Calculated properties

compound	symmetry	case	functional	remark	result	measured
tetragonal mercury selenide	P4_2/mnm, #136	-	PBEsol+D3	-	cell volume per atom 29.8 Å3/atom	HgSe (F-43m): volume = 28.15 Å³/atom (diffraction)
monoclinic CdGeAsSb	Cc, #9	+1% biaxial strain in the (100) plane	r²SCAN	-	ΔE vs. the undeformed cell 1.893 meV per atom; mean in-plane normal stress in the tension-positive convention 1.059 GPa	-
monoclinic AuGeSeS2	C2/m, #12	-	optB88-vdW	-	D(E) averaged from about 0.4 eV below to about 0.4 eV above E_F 0.479 states/eV per atom	-
TiPdPt	P63/mmc	-	r²SCAN	-	cell volume per atom 15.4 Å3/atom	-
CuGeP2	I-42d	-	r²SCAN	-	cell volume per atom 18.6 Å3/atom	-
ZnSiAsP	I212121	-	r2SCAN50	doubtful: it includes the strain energy of another functional's geometry	enthalpy of mixing ΔH_mix from the I-42d end members ZnSiP2 and ZnSiAs2 7.387 meV per atom	-
tetragonal AgGa2Ge	P4/mmm, #123	on the lattice of MgGa2Ge	WC	-	D(E) averaged from about 0.2 eV below to about 0.2 eV above E_F 0.337 states/eV per atom	-
hexagonal cadmium diphosphide	P6_3/mmc, #194	-	r²SCAN	-	E_f 0.10 eV atom⁻¹	-